Calculated properties

compound & space group & expt. & functional & result \\
\hline
rock-salt CsCl & Fm$\bar{3}$m & volume = 43.24 Å³/atom (diffraction) & rev-vdW-DF2 & volume 41.7 Å3/atom \\
KAu & Fm$\bar{3}$m & - & HSE06 & computed E$_g$ (direct) 2.79 eV; D$_{calc}$ 4.90 g/cm3 \\